| formula | symmetry | system | method | remark | average volume per atom [Å³ per atom] | measured |
|---|---|---|---|---|---|---|
| NiZn7 | Fm-3m | -2.4% biaxial strain in the (111) plane | PET-OMAD-S (machine-learned potential) | - | 12.8 | - |
| WCo7 | Fm-3m | +1% biaxial strain in the (001) plane | EAM (force field) | - | 11.9 | - |
| Mn3Ni5 | Cmmm | +2% uniaxial strain along [010] | MEAM (force field) | doubtful: it relaxed to a cell whose proportions differ from the given one's by over 8% | 11.6 | - |
| RbTe | Pbam | +1.6% uniaxial strain along [100] | DFT-PBEsol | - | 38.3 | - |
| Zr3TaC2N2 | R-3m | - | PET-OMat-S (machine-learned potential) | - | 12.1 | - |
| Ba2AgB2S6 | C2/m | - | DFT-PBEsol | - | 22.3 | - |
| NiRu3Co2 | Amm2 | +1.5% biaxial strain in the (100) plane | PET-OMat-S (machine-learned potential) | - | 12.6 | - |
| Sc4SiGeTe2 | P2/m | - | AM05 | - | 22.5 | - |
| AgCu7 | Fm-3m | - | OFR2 | - | 12.1 | - |
| CaCuPH | P63mc | - | MACE-MPA-0 (machine-learned potential) | - | 15.7 | - |
| BaPtGe | P2_13 | -1% biaxial strain in the (001) plane | DFT-PBEsol | - | 25.2 | unstrained BaPtGe (P213): volume 25.59 Å³/atom (diffraction) |
| Ag3Mg2F7 | I4/mmm | at 16 GPa | DFT-PBEsol | - | 11.0 | - |
| CaCu4In | F-43m | - | MS1 | - | 15.4 | - |
| Hf3InP | Cmcm | +2.4% uniaxial strain along [010] | DFT-PBEsol | - | 20.4 | - |
| Ni2SiGe | Fm-3m | - | DFT-PBEsol | - | 11.8 | - |
| CrMoO6 | P4/mmm | at 2.5 GPa | DFT-r2SCAN | - | 12.6 | - |
| C2H2N6O4 | P2_1/c | at 4 GPa | rVV10 | - | 9.4 | C2H2N6O4 (P21/c) at ambient pressure: volume 11.47 Å³/atom (293 K, diffraction) |
| SiO2 | P6222 | - | rigid-ion Morse (force field) | - | 13.8 | volume 13.23 Å³/atom (diffraction) |
| BeZn3Se2Te2 | Pmm2 | - | SevenNet-l3i5 (machine-learned potential) | - | 24.9 | - |
| Zr3NbAl2C2 | P-3m1 | P-3m1 order with 17% unlike pairs | MACE-MPA-0 (machine-learned potential) | - | 16.6 | - |
| MgPbSn2Te4 | Cmmm | - | GAM | - | 34.7 | - |
| Ti4TaCrGe4 | P3m1 | - | PET-OMat-S (machine-learned potential) | - | 18.4 | - |
| Sr2CaRuO6 | I4/m | - | MACE-MPA-0 (machine-learned potential) | - | 14.1 | - |
| TaMo2W3Al2 | C2 | - | PET-OMAD-S (machine-learned potential) | - | 15.4 | - |